First-principles data

1. orthorhombic Sn₂ThW [Pnma]: r2SCAN+rVV10 volume 24.5 Å³ per atom
2. ErRhGa [Pnma]: r2SCAN meta-GGA volume 18.3 Å³ per atom
3. tetragonal Br₂K₂Na₂O [I4/mmm]: r2SCAN+rVV10 volume 24.8 Å³ per atom
4. tetragonal PbSnTe₂ [P4/mmm]: r2SCAN+rVV10 volume 33.0 Å³ per atom
5. monoclinic AsBi₃Pt₂ [P2₁], spin polarization neglected: r2SCAN meta-GGA volume 23.9 Å³ per atom
6. orthorhombic AuBa [Pnma]: r2SCAN meta-GGA volume 33.5 Å³ per atom [observed: volume 32.83 Å³/atom (diffraction)]
7. orthorhombic ordered Mg₀.₄Cd₀.₂Zn₀.₄S [Cmc2₁]: r2SCAN meta-GGA volume 21.9 Å³ per atom
8. V3Mn3Si2 [R32]: r2SCAN meta-GGA volume 12.0 Å³ per atom